Ce3TiSb5 (P63/mcm): calculated and measured properties

### Volume
| source | value | notes |
|---|---|---|
| r2SCAN | 27.07 Å³/atom | calculated |
| r²SCAN+rVV10 | 26.59 Å³/atom | calculated |
| measured | 26.65 Å³/atom | 295 K, diffraction |

### Lattice constant a
| source | value | notes |
|---|---|---|
| PBEsol | 9.191 Å | calculated |
| measured | 9.425 Å | 295 K, powder X-ray diffraction |
| measured | 9.428 Å | 295 K, diffraction |

### Lattice constant c
| source | value | notes |
|---|---|---|
| PBEsol | 6.138 Å | calculated |
| measured | 6.232 Å | 295 K, diffraction |